First-principles data

Q: What does DFT-PBEsol give for tetragonal Fe2Pt2Pd3 (No. 139)?
A: The theoretical energy band gap is 0.00 eV.

Q: What does SCAN give for orthorhombic InBAl2N4 (No. 25)?
A: The theoretical energy band gap is 1.12 eV.

Q: What does DFT-PBEsol give for KLiH2O2 (Pm)?
A: The theoretical energy band gap is 3.12 eV.

Q: What does HSE06@PBE give for tetragonal Li5PH2 (No. 123)?
A: The theoretical energy band gap is 1.28 eV.

Task: estimate the GFN1-xTB (tight binding) result for orthorhombic ordered Ge0.5Si2Sn0.5C2 (No. 44) (+2% isotropic strain within the (001) plane).
Answer: theoretical energy band gap 0.00 eV

Q: What does DFT (LDA) give for orthorhombic Ba2OBr2 (No. 72)?
A: The theoretical energy band gap is 2.89 eV.

Q: What does DFT (LDA) give for NaI (Fm-3m) (at 1 GPa)?
A: The theoretical energy band gap is 3.76 eV.
As measured, NaI (Fm-3m) at ambient pressure has a band gap of 6.0 eV.

Task: estimate the HSE06@PBE result for monoclinic SnGeSiSe6 (No. 3) (+1.6% isotropic strain within the (100) plane).
Answer: theoretical energy band gap 1.04 eV

Task: estimate the PW91 result for monoclinic Sc3AlO6 (No. 8) (lattice fixed to that of Ga3AlO6).
Answer: theoretical energy band gap 4.37 eV

Task: estimate the HSE06@PBE result for rhombohedral ordered Cd0.5Zn0.5GeO3 (No. 146).
Answer: theoretical energy band gap 3.26 eV

Q: What does DFT-HSE06 give for cubic NbMnCoAl (No. 216)?
A: The theoretical energy band gap is 1.15 eV.

Q: What does GW (G0W0@PBE) give for trigonal HfSi5C6 (No. 156)?
A: The theoretical energy band gap is 1.65 eV.

Task: estimate the DFT-PBE result for AuInSn3 (Cc) (+1% biaxial strain in the (100) plane, other dimensions held).
Answer: theoretical energy band gap 0.00 eV

Task: estimate the GW (G0W0@PBE) result for rhombohedral BaCdF4 (No. 166).
Answer: theoretical energy band gap 6.49 eV

Q: What does DFT-PBEsol give for monoclinic LaAgSTe (No. 14) (+1.6% biaxial strain in (010), no Poisson relaxation)?
A: The theoretical energy band gap is 0.67 eV.

Q: What does HSE06@PBE give for CsCl-type TlCl?
A: The theoretical energy band gap is 2.58 eV.
When TlCl (Pm-3m) is measured, the band gap is 3.25 eV (CsCl structure, 4.2 K, indirect, X6+ to R6-).

Task: estimate the DFT-PBEsol result for tetragonal CsScNb2O7 (No. 123).
Answer: theoretical energy band gap 1.02 eV

Task: estimate the RPBE result for trigonal LaMg2Ge2 (No. 164) (lattice fixed to that of LaAl2Ge2).
Answer: theoretical energy band gap 0.00 eV

Task: estimate the TPSS result for rutile SnO2 (P42/mnm).
Answer: theoretical energy band gap 0.77 eV
When it is measured, the band gap is 3.6 eV (n-type).

Task: estimate the HSE06@PBE result for cubic HfSiO4 (No. 216) (-2.4% isotropic strain within the (001) plane).
Answer: theoretical energy band gap 6.32 eV
When unstrained HfSiO4 (amorphous) is measured, the band gap is 6.0 eV.

Q: What does r2SCAN+D4 give for rhombohedral CdPSe3 (No. 148) (+1% isotropic strain within the (0001) plane)?
A: The theoretical energy band gap is 1.55 eV.
In the lab, unstrained CdPSe3 (R-3) shows a band gap of 2.29 eV.

Q: What does DFT (LDA) give for CSnO4 (P21)?
A: The theoretical energy band gap is 1.48 eV.

Task: estimate the rSCAN result for tetragonal ordered W0.5Mo0.5O3 (No. 103) (-2.4% isotropic strain within the (001) plane).
Answer: theoretical energy band gap 1.31 eV

Q: What does HSE06@PBE give for vacancy-ordered double perovskite Rb2SnBr6 (Fm-3m) (-1.5% biaxial strain in the (001) plane)?
A: The theoretical energy band gap is 2.19 eV.